Simulation summary

r²SCAN+D3(BJ)-ATM gives CaSnO3 (Cmcm) (-1% uniaxial strain along [100]) a volume of 12 Å³ per atom. In the lab, unstrained CaSnO3 (Pm-3m) shows a volume of 10.97 Å³/atom (diffraction).
LDA predicts that anti-CdI2-type dititanium monoxide (No. 164) (-1% uniaxial strain along [1-100]) has a volume of 12 Å³ per atom.
rev-vdW-DF2 predicts that cubic cadmium difluoride (-2.25% uniaxial strain along [111]) has a volume of 13 Å³ per atom. Experiment gives unstrained CdF2 (Fm-3m) a volume of 13.03 Å³/atom (diffraction).
GGA-PBEsol predicts that Sn3Si4C3 (No. 8) has a volume of 16 Å³ per atom.
GGA-PBEsol predicts that KNaCdTe2 (potassium sodium cadmium telluride) (No. 119) has a volume of 33 Å³ per atom.
r²SCAN gives CaCd3Al intermetallic (No. 107) (at 2 GPa) a volume of 23 Å³ per atom.
r²SCAN gives Cd7S2Te5 (No. 160) a volume of 32 Å³ per atom.
r²SCAN+rVV10 predicts that Hf2ZrSnSe2S6 (Cm) has a volume of 24 Å³ per atom.
LDA gives 1T-palladium diselenide (No. 164) (at 20 GPa) a volume of 16 Å³ per atom. When PdSe2 (Pbca) at ambient pressure is measured, the volume is 21.20 Å³/atom (diffraction).
GGA-PBEsol gives Pb2MgS2Se (No. 139) a volume of 24 Å³ per atom.
mBEEF predicts that SrTiNb2O8 (C2/m) has a volume of 16 Å³ per atom.
GGA-PBEsol gives Li3HF2 (No. 71) a volume of 8 Å³ per atom.
GGA-PBEsol gives YAg2Zn2 intermetallic (No. 139) a volume of 19 Å³ per atom.
SevenNet-l3i5 (machine-learned potential) predicts that SnMgCu2S2Se2 (No. 5) has a volume of 23 Å³ per atom.
vdW-DF-C09 gives Tl2SCl6 (No. 225) a volume of 24 Å³ per atom.
r²SCAN gives Nb3TiC2N2 (No. 123) a volume of 11 Å³ per atom.
rev-vdW-DF2 gives FrK3Cl4 (francium potassium chloride) (No. 65) a volume of 34 Å³ per atom.
GGA-PBEsol gives Au2Ag2Al intermetallic (No. 139) a volume of 16 Å³ per atom.
HSE gives ordered Sn0.5Ge0.2Si0.3 (No. 160) (at 3 GPa) a volume of 27 Å³ per atom.
rVV10 gives α-diarsenic triselenide a volume of 27 Å³ per atom. Experiment gives it a volume of 25.93 Å³/atom (diffraction).
OFR2 predicts that CsKPbF6 (P3m1) (-1% biaxial strain in the (0001) plane) has a volume of 17 Å³ per atom.
r²SCAN predicts that CuCNSe (No. 186) has a volume of 20 Å³ per atom.
MACE-MPA-0 (machine-learned potential) gives LaGeNO2 (No. 74) a volume of 12 Å³ per atom.
GGA-PBEsol predicts that RbReCl6 (rubidium rhenium chloride) (No. 148) (+1% biaxial strain in the (10-10) plane) has a volume of 27 Å³ per atom.
GGA-PBEsol predicts that K3GeSe3 (No. 12) (-1.2% biaxial strain in the (010) plane) has a volume of 30 Å³ per atom.
HSE gives HfNbC (hafnium niobium carbide) (No. 31) a volume of 15 Å³ per atom.
MS-PBEl gives cubic trivanadium silicide (-1% uniaxial strain along [110]) a volume of 13 Å³ per atom. Experimentally, unstrained V3Si (Pm-3n) has a volume of 13.03 Å³/atom (diffraction).
HSE12 gives BeCu2SnS4 (beryllium copper tin sulfide) (No. 121) a volume of 18 Å³ per atom.
GGA-PBEsol gives ordered In0.4Al0.6As0.6P0.4 (No. 160) (at 3 GPa) a volume of 23 Å³ per atom.
vdW-DF-cx gives barium monosilicide (No. 62) a volume of 30 Å³ per atom. In experiments on BaSi (Cmcm), the volume is 30.97 Å³/atom (diffraction).
r²SCAN predicts that GaPbIO6 (P312) (-0.5% biaxial strain in the (0001) plane) has a volume of 14 Å³ per atom.
HSE gives CaTi2Ir2 intermetallic (No. 139) (at 7.5 GPa) a volume of 18 Å³ per atom.